First-principles data

orthorhombic Ga2AlN3 in Imm2 | HSE | calculated min. direct gap: 3.77 eV | ρ: 5.23 g/cm³ | energy relative to competing phases: 15 meV/atom; vs observed: Ga2AlN3 (alloy, P63mc): band gap 4.09 eV (film, photoluminescence peak)
tetragonal Ba2ZnF6 in I4/mmm | HSE | calculated min. direct gap: 8.16 eV | calculated E_g^SOC: 7.28 eV | ρ: 5.44 g/cm³ | energy relative to competing phases: 27 meV/atom
hexagonal KPbP in P63mc | HSE | calculated min. direct gap: 1.03 eV | calculated E_g^SOC: 0.85 eV
rhombohedral Ba2Mg(BO3)2 in R-3m | HSE | calculated min. direct gap: 6.61 eV | calculated E_g^SOC: 6.61 eV
tetragonal HgMnAl4Se8 in P-4 | HSE | calculated min. direct gap: 2.68 eV
rhombohedral Ba3BiNbO8 in R3m, ISPIN = 1 | r²SCANh | calculated min. direct gap: 3.21 eV | ρ: 6.00 g/cm³
rosiaite-type lead metaantimonate | HSE | calculated min. direct gap: 3.73 eV | calculated E_g^SOC: 3.19 eV; vs observed: band gap 3.54 eV (powder, UV-vis diffuse reflectance)
tetragonal Mg4ZnO5 in I4/m | HSE06+D3 | calculated min. direct gap: 6.08 eV | ρ: 4.45 g/cm³ | energy relative to competing phases: 13 meV/atom
orthorhombic BiInO4 in Cmmm | HSE06+D3 | calculated min. direct gap: 1.10 eV | calculated E_g^SOC: 1.15 eV | ρ: 8.30 g/cm³ | energy relative to competing phases: 42 meV/atom
Tl4ThTe4 in C2/m | HSE | calculated min. direct gap: 1.78 eV | calculated E_g^SOC: 1.42 eV
rhombohedral thallium bismuth ditelluride in R-3m | HSE06+D3 | calculated min. direct gap: 0.52 eV | calculated E_g^SOC: 0.00 eV | ρ: 8.44 g/cm³ | energy relative to competing phases: -27 meV/atom; vs observed: density 8.06 g/cm³ (rhombohedral, experimental density)
monoclinic LaSc3Te6 in P21/m | HSE | calculated min. direct gap: 0.53 eV | calculated E_g^SOC: 0.35 eV | ρ: 5.73 g/cm³ | energy relative to competing phases: 34 meV/atom